First-principles data

Calculations on CoNi3 [R-3m] (+3% equibiaxial strain in (0001)) with DFT-LDA yield a density of states within about 0.2 eV of the Fermi energy of 1.338 states/eV per atom, an avg. Fermi velocity vF of 2.673 10⁵ m/s, a spin polarisation near the Fermi level of -73.07 %, a largest single-site spin moment (m_max) of 1.569 μB, a ΔE vs. the undeformed cell of 27.79 meV per atom and a half-trace of the in-plane stress tensor (compression negative) of 13.81 GPa. As measured, unstrained CoNi3 (alloy, Fm-3m) has an ordered moment of 1.9 μB (for Co, neutron diffuse scattering).
Calculations on CaPbPd2Zr [Cmmm] (pressure: 2 GPa) with DFT (PBE) yield a density of states within about 0.2 eV of the Fermi energy of 0.509 states/eV per atom.
Calculations on W5Mo [Cmmm] (-1% uniaxial strain along [100]) with DFT (PBEsol) (remark: doubtful: the k-mesh, or the interpolation on it, may be too coarse) yield a density of states within about 0.2 eV of the Fermi energy of 0.500 states/eV per atom.
Calculations on InSb [P4/mmm] with r2SCAN meta-GGA yield a density of states within about 0.2 eV of the Fermi energy of 0.540 states/eV per atom.
With PBE+D3, we obtain for Bi4Sn [I4/mmm] (remark: doubtful: the k-mesh, or the interpolation on it, may be too coarse) a density of states within about 0.2 eV of the Fermi energy of 0.595 states/eV per atom.
Calculations on HfN3VZr [P3m1] ([11-20]–[0001] shear strain: +6.75%) with DFT (PBEsol) (remark: doubtful) yield a density of states within about 0.2 eV of the Fermi energy of 0.510 states/eV per atom.
With DFT (PBE), we obtain for cubic CZr a density of states within about 0.2 eV of the Fermi energy of 0.151 states/eV per atom, an avg. Fermi velocity vF of 5.644 10⁵ m/s, an arithmetic mean of the Voigt and Reuss shear moduli of 164.4 GPa, an E_VRH of 395.7 GPa, a C11 of 463.6 GPa and a C12 of 102.3 GPa. In experiments on it, the shear modulus is 162 GPa (298 K), the Young's modulus is 382 GPa (cubic, 293 K), the C11 is 472 GPa (cubic, single crystal, 298 K) and the C12 is 98.7 GPa (cubic, single crystal, 298 K).
With AM05, we obtain for layered LiO2Ti [R-3m] (at the lattice parameters of LiMoO2) a density of states within about 0.2 eV of the Fermi energy of 0.305 states/eV per atom and an avg. Fermi velocity vF of 4.794 10⁵ m/s.
With DFT (PBE), we obtain for C2Ca3Sn2Zr3 [P-4m2] (+1% equibiaxial strain in (100), other strain components zero) a density of states within about 0.2 eV of the Fermi energy of 0.546 states/eV per atom, a ΔE vs. the undeformed cell of 2.682 meV per atom and a half-trace of the in-plane stress tensor (compression negative) of 1.925 GPa.
With DFT (PBEsol), we obtain for IrPdPt2Si4 [Pm] (uniaxial strain ∥ [010]: -1.5%, transverse dimensions constant) a density of states within about 0.2 eV of the Fermi energy of 0.234 states/eV per atom, a ΔE vs. the undeformed cell of 2.780 meV per atom and a uniaxial stress (tension positive) of -4.121 GPa.
With PBE+D3(BJ), we obtain for MoReS3Se [P3m1] (uniaxial strain ∥ [1-100]: +3%, transverse dimensions constant) a density of states within about 0.2 eV of the Fermi energy of 0.495 states/eV per atom, a ΔE vs. the undeformed cell of 8.266 meV per atom and a uniaxial stress (tension positive) of 4.721 GPa.
Calculations on CHf2Si [Pmmn] (pressure: 3 GPa) with r2SCAN meta-GGA yield a density of states within about 0.2 eV of the Fermi energy of 0.211 states/eV per atom.
Calculations on Se [C2/m] with r2SCAN+D4 (remark: doubtful: the k-mesh, or the interpolation on it, may be too coarse) yield a density of states within about 0.2 eV of the Fermi energy of 0.112 states/eV per atom.
With r2SCAN+SOC, we obtain for PtRu [P-6m2] (+3% equibiaxial strain in (11-20), other strain components zero) a density of states within about 0.2 eV of the Fermi energy of 1.450 states/eV per atom and an avg. Fermi velocity vF of 3.258 10⁵ m/s.
With DFT (PBE), we obtain for Os [P63/mmc] (+2% uniaxial strain along [11-20]) a density of states within about 0.2 eV of the Fermi energy of 0.579 states/eV per atom and an avg. Fermi velocity vF of 7.887 10⁵ m/s.
Calculations on CuGaLaS4 [I4mm] (pressure: 15 GPa) with DFT (PBEsol) yield a density of states within about 0.2 eV of the Fermi energy of 0.374 states/eV per atom.
Calculations on AuLa2Mn3Si4 [P-4m2] (+1.5% equibiaxial strain in (001)) with DFT-LDA (remark: doubtful) yield a density of states within about 0.2 eV of the Fermi energy of 0.886 states/eV per atom, a largest single-site spin moment (m_max) of 2.622 μB and a ΔE vs. the undeformed cell of 2.984 meV per atom.
Calculations on FeMnNi6 [Fm-3m] with DFT (PBEsol) yield a density of states within about 0.2 eV of the Fermi energy of 0.781 states/eV per atom, a spin polarisation near the Fermi level of -38.96 % and a largest single-site spin moment (m_max) of 3.275 μB.
Calculations on WC-type NW with DFT (PBE) yield a density of states within about 0.2 eV of the Fermi energy of 0.517 states/eV per atom and an avg. Fermi velocity vF of 6.994 10⁵ m/s.
Calculations on CoSi [Fm-3m] with WC yield a density of states within about 0.2 eV of the Fermi energy of 0.761 states/eV per atom and an avg. Fermi velocity vF of 4.250 10⁵ m/s.
Calculations on PbTi2HfO6 [P4/mmm] (on the lattice of BaTi2HfO6) with DFT (PBEsol) yield a density of states within about 0.2 eV of the Fermi energy of 0.605 states/eV per atom.
With DFT (PBE), we obtain for Ga2PSb [P3m1] (+1% equibiaxial strain in (0001)) a density of states within about 0.2 eV of the Fermi energy of 0.060 states/eV per atom, a ΔE vs. the undeformed cell of 1.841 meV per atom and a half-trace of the in-plane stress tensor (compression negative) of 1.250 GPa.
Calculations on INbP [P-6m2] (pressure: 1.5 GPa) with DFT-LDA yield a density of states within about 0.2 eV of the Fermi energy of 0.557 states/eV per atom.
With WC, we obtain for CTa [P-6m2] (at the lattice parameters of TaN) a density of states within about 0.2 eV of the Fermi energy of 0.748 states/eV per atom and an avg. Fermi velocity vF of 4.041 10⁵ m/s.
With optB88-vdW, we obtain for AsBrW [P-6m2] (pressure: 3 GPa) a density of states within about 0.2 eV of the Fermi energy of 0.730 states/eV per atom.
With rVV10, we obtain for Au3In [P-3m1] (remark: doubtful) a density of states within about 0.2 eV of the Fermi energy of 0.303 states/eV per atom.
Calculations on NbHfSTe3 [P3m1] with vdW-DF-cx yield a density of states within about 0.2 eV of the Fermi energy of 0.630 states/eV per atom.
With DFT (PBEsol), we obtain for O6Pb2SbV [Amm2] a density of states within about 0.2 eV of the Fermi energy of 0.294 states/eV per atom and a spin polarisation near the Fermi level of 83.19 %.
Calculations on AsCoPdSb [Pmm2] (-2.4% equibiaxial strain in (001)) with WC yield a density of states within about 0.2 eV of the Fermi energy of 0.580 states/eV per atom.
Calculations on HfMoSe3Te [P3m1] with optB88-vdW yield a density of states within about 0.2 eV of the Fermi energy of 0.308 states/eV per atom.
Calculations on Ga2Zr [Fddd] with DFT (PBE) yield a density of states within about 0.2 eV of the Fermi energy of 0.753 states/eV per atom.
With r2SCAN+rVV10, we obtain for Br3Cl3Ru2 [Amm2] (uniaxial strain ε = +3% along [100]) a density of states within about 0.2 eV of the Fermi energy of 0.769 states/eV per atom.